Simulation summary

Ge2N2O (Cmc21, no. 36) by MACE-MPA-0+D3(BJ) (machine-learned potential) => atomic volume 13.8 Å^3/atom; vs lab value: volume = 13.68 Å³/atom (diffraction)
In4Bi3P (I4mm) by DFT-PBE => atomic volume 30.1 Å^3/atom
InGaAl4P6 (C222, no. 21) by GFN1-xTB (tight binding) => atomic volume 22.3 Å^3/atom
Al2In2Sb3As (Cmm2) by DFT-PBEsol => atomic volume 30.1 Å^3/atom
LiCaH3 (Pm-3m, no. 221) by DFT (LDA) => atomic volume 8.8 Å^3/atom
InGaAlP3 (P3m1, no. 156) by DFT-PBE => atomic volume 22.6 Å^3/atom
MgTbPb (F-43m, no. 216) by MACE-MPA-0 (machine-learned potential) => atomic volume 28.9 Å^3/atom
Si2CGe (P3m1, no. 156) by MACE-MPA-0 (machine-learned potential) (remark: doubtful: it relaxed to a cell whose proportions differ from the given one's by over 8%) => atomic volume 14.7 Å^3/atom
Pt3NiSi4 (Pm, no. 6) by PET-OMat-S (machine-learned potential) => atomic volume 14.5 Å^3/atom
SnAl2 (P6222, no. 180) by DFT-PBEsol => atomic volume 20.2 Å^3/atom
Ni2SiO4 spinel by PET-OMat-S (machine-learned potential) => atomic volume 9.6 Å^3/atom; vs lab value: volume = 9.30 Å³/atom (293 K, diffraction)
InI (Cmcm, no. 63) by DFT-PBEsol => atomic volume 34.4 Å^3/atom; vs lab value: volume = 37.20 Å³/atom (diffraction)
rhombohedral BiFeO3 (R3c, no. 161) by SevenNet-0 (machine-learned potential) (remark: not the ground state) => atomic volume 12.9 Å^3/atom; vs lab value: volume = 12.48 Å³/atom (diffraction)
orthorhombic BaI2 (Pnma, no. 62) by PET-OMAD-S+D3(BJ) (machine-learned potential) => atomic volume 38.2 Å^3/atom; vs lab value: volume = 42.18 Å³/atom (diffraction)
SnSi7 (P-43m) by DFT-PBEsol => atomic volume 21.7 Å^3/atom
NiCu2 (Fm-3m, no. 225) by DFT (LDA) => atomic volume 12.5 Å^3/atom
ordered SnS0.5Se0.5 (Pmc21, no. 26) by rev-vdW-DF2 => atomic volume 26.1 Å^3/atom
HfSn3O8 (C2/m) by DFT-PBEsol => atomic volume 12.2 Å^3/atom
ordered BeAl0.5Ga1.5O4 (Pm, no. 6) by MACE-MPA-0 (machine-learned potential) => atomic volume 11.4 Å^3/atom
CSi7 (Pm) by MACE-MPA-0 (machine-learned potential) => atomic volume 17.5 Å^3/atom
NiSi (Pmmn) by MACE-MPA-0 (machine-learned potential) (remark: doubtful: it relaxed to a cell whose proportions differ from the given one's by over 8%) => atomic volume 11.5 Å^3/atom; vs lab value: NiSi (Pnma): volume = 12.15 Å³/atom (diffraction)
ordered Sn0.5Ge4Si1.5Pb (Cm, no. 8) by PET-OMat-S (machine-learned potential) => atomic volume 26.1 Å^3/atom
ordered CsIn0.5Al0.5BrCl2 (I4/mmm, no. 139) by SevenNet-0+D3(BJ) (machine-learned potential) => atomic volume 32.4 Å^3/atom
Ga2AlPAs2 (P3m1) by DFT-PBE => atomic volume 22.7 Å^3/atom
YVRu2 (P4/mmm, no. 123) by SevenNet-0 (machine-learned potential) => atomic volume 16.5 Å^3/atom
ZrPtS2Se2 (Pm) by r2SCAN+D3(BJ) => atomic volume 22.0 Å^3/atom
Na2HfWO6 (R-3, no. 148) by DFT-PBE => atomic volume 12.3 Å^3/atom
ordered Cs2Hf0.5Zr0.5Br6 (R-3m, no. 166) by DFT-PBEsol => atomic volume 34.9 Å^3/atom
Sr2CrReO6 (Fm-3m) by PET-OMat-S (machine-learned potential) => atomic volume 12.4 Å^3/atom
ordered HgSe0.25S0.25Te0.5 (Pm, no. 6) by Stillinger-Weber (force field) => atomic volume 29.9 Å^3/atom
InScGa2O6 (R3, no. 146) by DFT-PBEsol => atomic volume 10.9 Å^3/atom
beta′-AgZn (Pm-3m) by DFT-PBEsol => atomic volume 15.2 Å^3/atom; vs lab value: volume = 15.72 Å³/atom (diffraction)